First-principles data

| Compound | Space group | System | Functional | Remark | Result | experimental value |
|---|---|---|---|---|---|---|
| CaFCl(11-20) | #194 | 5.9 Å slab | HSE06@PBE | - | electron affinity (EA) 1.37 eV | - |
| InBr3 | C2/m | sheet, 1 layer | PBE+D3(BJ) | - | mean distance to the closest neighbouring atom 2.712 angstrom; thickness between the outermost atoms 3.141 angstrom; lattice parameter a 6.778 angstrom | - |
| ordered SrHf0.5Zr0.5O3 | #53 | neutral Zr-on-Hf antisite defect, 40-site supercell, all Δμ = 0 relative to the elemental phases | SevenNet-0 (machine-learned potential) | - | defect formation energy 0.78 eV | - |
| Nb | Im-3m | neutral Nb vacancy, 32-atom cell, from the pure elements | PBEsol | - | defect formation energy 2.70 eV | Nb (Im-3m): vacancy formation energy = 2.65 eV (by positron annihilation) |
| hcp Sc | P63/mmc | (0001) surface, 20.6 Å film | PBE | - | density of states N(E) averaged over approximately E_F ± 0.2 eV 2.357 states/eV per atom | - |
| ordered SnSe0.5Te0.5(11-20) | #166 | 4.3 Å slab | revTPSS | doubtful: it includes the strain energy of another functional's geometry | surface energy per unit area 0.20 J/m² | - |
| Al3NiCoRu | #156 | - | PBE | - | heat of formation -0.65 eV/atom | - |
| FeNi(001) | #12 | 17.0 Å slab | vdW-DF-C09 | - | density of states N(E) averaged over approximately E_F ± 0.2 eV 0.882 states/eV per atom; spin polarization ratio near the Fermi energy -58.21 %; maximum atom-resolved spin moment 2.954 Bohr magnetons | - |
| TaNbBi2 | Imm2 | (010) surface, 3.9 Å film | PET-OMat-S (machine-learned potential) | - | surface energy per unit area 0.72 J/m² | - |
| ordered Sn0.25Si0.25Ge0.5 | #156 | - | AM05 | - | density of states N(E) averaged over approximately E_F ± 0.4 eV 0.113 states/eV per atom | - |
| RuSe2 | Pa-3 | (001) surface, 5.9 Å film | HSE06@PBE | - | theoretical direct band gap 1.203 eV | - |
| Ru2FeSn | Fm-3m | (110) surface, 4.3 Å film | PBEsol | - | density of states N(E) averaged over approximately E_F ± 0.2 eV 1.430 states/eV per atom; spin polarization ratio near the Fermi energy 18.03 %; maximum atom-resolved spin moment 2.538 Bohr magnetons | - |